6H-strontium manganite by DFT (r2SCAN) => V/N 11.3 Å³ per atom
CaBi<sub>6</sub>V<sub>4</sub>O<sub>20</sub> (#2) by hybrid DFT (HSE06) => V/N 15.1 Å³ per atom
alpha-CsSO2F (Pnma) by DFT (r2SCAN) => V/N 21.1 Å³ per atom
Hg2CdTe3 (Cc) by r2SCAN+rVV10 => V/N 34.7 Å³ per atom
CoGa<sub>2</sub> (#123) by DFT (r2SCAN) => V/N 14.6 Å³ per atom
FeCo<sub>5</sub>Ga<sub>4</sub> (#123) by DFT (r2SCAN) => V/N 11.6 Å³ per atom
Mn2CrSbO6 (P21/c) by r2SCAN+U => V/N 10.6 Å³ per atom [measured: volume = 10.63 Å³/atom (300 K, diffraction)]
antiperovskite Fe3SnC (Pm-3m) by DFT (r2SCAN) => V/N 12.1 Å³ per atom
GaGeO3 (P-31m) by DFT (r2SCAN) => V/N 12.4 Å³ per atom
CsCl-type FeBe, without spin polarization by DFT (r2SCAN) => V/N 8.7 Å³ per atom
Zn<sub>2</sub>TeO<sub>5</sub> (#63) by DFT (r2SCAN) => V/N 12.3 Å³ per atom
PtVO<sub>4</sub> (#109) by DFT (r2SCAN) => V/N 10.3 Å³ per atom
ZnIn<sub>2</sub>SnO<sub>6</sub> (#146) by r2SCAN+rVV10 => V/N 11.9 Å³ per atom
Ra3RuO6 (C2/m) by DFT (r2SCAN) => V/N 17.8 Å³ per atom
selenium hexafluoride (#148) by r2SCAN+rVV10 => V/N 12.8 Å³ per atom
Y<sub>4</sub>Au<sub>2</sub>O (#139) by DFT (r2SCAN) => V/N 22.8 Å³ per atom